DFT results

crystal	symmetry	case	functional	remark	result	expt.
OsPt2Sb2As2Te2	Pca21	-	r²SCAN+rVV10	-	mean atomic volume 20.9 Å^3/atom	-
Bi4W2TeO15	P1	-	r²SCAN+U	-	formation energy per atom -1.70 eV/atom	-
monoclinic LiGeSi3As4	Cm, #8	-	r²SCAN+rVV10	-	bulk modulus K 27 GPa	-
wurtzite-derived Mg2PN3	-	-	r2SCAN	-	mean atomic volume 10.8 Å^3/atom	volume = 10.87 Å³/atom (diffraction)
orthorhombic yttrium aluminum nitride Y2AlN3	Pnma, #62	-	r2SCAN	-	modulus of elasticity in shear 92 GPa; elastic modulus (E) 225 GPa	-
Ca3Zr4O4	P-3m1	-	r2SCAN	-	magnetization M 0.00 μB/atom	-
CsK3Si2As4	Pmma	-	r²SCAN+rVV10	-	formation energy per atom -0.47 eV/atom	-
trigonal magnesium beryllium zinc phosphide Mg2BeZn3P4(0001) surface	P-3m1, #164	-	the study of adsorption in HSE06+D4 (starting from r²SCAN's structures)	-	adsorption energy E_ads of NH3 calculated using HSE06 with the D4 dispersion correction -1.16 eV	-
Ag8NbP7N16	P-4	(111) surface	r2SCAN	may be polar	surface energy γ 1.43 J/m2	-
monoclinic palladium indium telluride PdInTe4	C2/c, #15	-	r²SCAN+rVV10	-	magnetization M 0.00 μB/atom	-
trigonal cerium bismuth oxide Ce20BiO42	P-3, #147	-	HSE06	-	computed bandgap energy 0.78 eV	-
trigonal Mg4Re2Te3O20	P-3, #147	-	r²SCAN+rVV10	-	ρ 5.52 g/cm³; cohesive energy (E_coh) 4.83 eV/atom	-